Computed values

Compound, Space group, Case, Functional, Remark, Result, expt.
Ti2NbIn(001), #63, film thickness 7.1 Å, r2SCAN+SOC, -, electronic density of states near the Fermi level (within about 0.2 eV) 1.377 states/eV per atom, -
TiAlN2(11-20), #166, film thickness 4.3 Å, PBEsol+DMFT, -, largest paramagnetic-state d-shell local moment at long times 0.230 Bohr magnetons; largest instantaneous d-shell magnetic moment 1.442 Bohr magnetons; quasiparticle mass enhancement 1.218, -
baddeleyite-type TaNO(110), -, film thickness 10.5 Å, HSE12, -, EA 2.95 eV, -
Ca3STe2, P63/mmc, "(10-10) surface, 3.7 Å film", DFT-LDA, -, E_vac − E_VBM 3.94 eV, -
Ta4CN(010), #12, film thickness 7.7 Å, GGA-PBEsol, -, calculated band gap 0.00 eV, -
Pd4Au2Cu5(100), #12, film thickness 12.8 Å, GGA-PBEsol, -, WF 4.83 eV, -
Sc5BiTe4, #71, "N_i×, 30-atom simulation cell, with respect to the elemental phases", DFT-LDA, doubtful: it includes the strain energy of another functional's geometry, ΔE_f -2.91 eV, -
CaAg2In5, Immm, "Li substituting for Ag, 1 in 6", GGA-PBEsol, -, energy of substitution -0.26 eV, -
zincblende InP(110), -, film thickness 14.5 Å, HSE06 hybrid DFT, -, EA 3.87 eV, "electron affinity 4.4 eV ((110) face, derived from the photoelectric threshold)"
Pb4GeTe5, R-3m, "(11-20) surface, 8.9 Å film", optB88-vdW, doubtful: it includes the strain energy of another functional's geometry, surface energy γ 0.38 J m⁻², -
Mo3GeSi5(010), #44, film thickness 9.6 Å, WC, -, electronic density of states near the Fermi level (within about 0.2 eV) 0.520 states/eV per atom, -
Ni2CuSn4(10-11), #166, film thickness 10.7 Å, r2SCAN meta-GGA, -, surface energy γ 0.87 J m⁻², -
NbVI6, #162, "Vac_I×, 24-atom simulation cell, with respect to the elemental phases", rVV10, -, ΔE_f 2.36 eV, -
AuCu2Zn, #47, "Ga_Cu, site fraction 1/16", r2SCAN meta-GGA, -, electronic density of states near the Fermi level (within about 0.4 eV) 0.272 states/eV per atom, -
HfTa5N6, #164, "V_Hf×, 48-atom host supercell", HSE06 hybrid DFT, -, electronic density of states near the Fermi level (within about 0.4 eV) 0.230 states/eV per atom, -
ZrCoSi, Pnma, "(010) surface, 3.8 Å film", HSE06 hybrid DFT, -, WF 4.03 eV, -
TiMoC2(10-10), #166, film thickness 4.4 Å, GGA-PBEsol, -, electronic density of states near the Fermi level (within about 0.2 eV) 0.555 states/eV per atom, -
VRh6Al, #123, "Al_V×, 32-atom host supercell", r2SCAN meta-GGA, -, average outward displacement of the defect's nearest neighbors 0.024 Å; maximum host-atom displacement 0.047 Å, -
Sn2Ge2SeTe3, #160, "Li_Ge (next to 3 Se and 3 Te), site fraction 1/8", PET-MAD-S 1.6 (machine-learned potential), -, energy of substitution -2.03 eV, -
SnSiGe2Se8, #5, -, DFT-LDA, doubtful: it includes the strain energy of another functional's geometry, excess enthalpy over a mechanical mixture of C2 SnGe3Se8 and C2 SnSi3Se8 0.778 meV per atom, -
Tl3PO4, #173, "Ge_P, site fraction 1/4", GGA-PBEsol, -, energy of substitution 4.40 eV, -
Cr4Ni(010), #69, film thickness 3.9 Å, HSE06 hybrid DFT, -, electronic density of states near the Fermi level (within about 0.2 eV) 0.552 states/eV per atom, -
Y2PdGe(001), #11, film thickness 14.5 Å, DFT-LDA, -, electronic density of states near the Fermi level (within about 0.2 eV) 0.431 states/eV per atom, -
Zn2PN3, #36, "As_P, site fraction 1/6", GAM, doubtful: it includes the strain energy of another functional's geometry, energy of substitution 2.55 eV, -
In3Ga3STe5, #8, -, PET-OMat-S+D3(BJ) (machine-learned potential), without LO-TO splitting, highest Γ-point phonon frequency 313 1/cm, -
MgZn7Se2Te6, P1, "neutral Te interstitial, 32-atom cell, from the pure elements", r2SCAN+rVV10, -, ΔE_f 2.25 eV, -
TaFePt2, #139, -, MACE-MPA-0 (machine-learned potential), -, "elastic stiffness constant C44 138.1 GPa; ν_H 0.300; longitudinal sound velocity v_l (polycrystalline) 4.827 km s⁻¹; speed of sound (shear waves, polycrystal) 2.580 km s⁻¹; Debye temperature derived from elastic moduli 347.9 K", -
Sc3Pd2Zn, -, "slab model of the (110) surface, roughly 9 Å in thickness, outermost Pd sites occupied by Ni", r2SCAN meta-GGA, -, WF 3.54 eV, -
Sc4CNO2, #139, -, HSE06 hybrid DFT, doubtful: it includes the strain energy of another functional's geometry, ΔE_f -2.36 eV/atom, -
MnIr5Sn6, #189, dopants on nearby sites, PBEsol+DMFT, -, largest paramagnetic-state d-shell local moment at long times 3.537 Bohr magnetons; largest instantaneous d-shell magnetic moment 3.674 Bohr magnetons, -
NbNiSi2(100), #129, film thickness 5.3 Å, TM, -, WF 4.64 eV, -
Co5CuGa4, #123, -, r2SCAN meta-GGA, doubtful, ΔE_f -0.09 eV/atom, -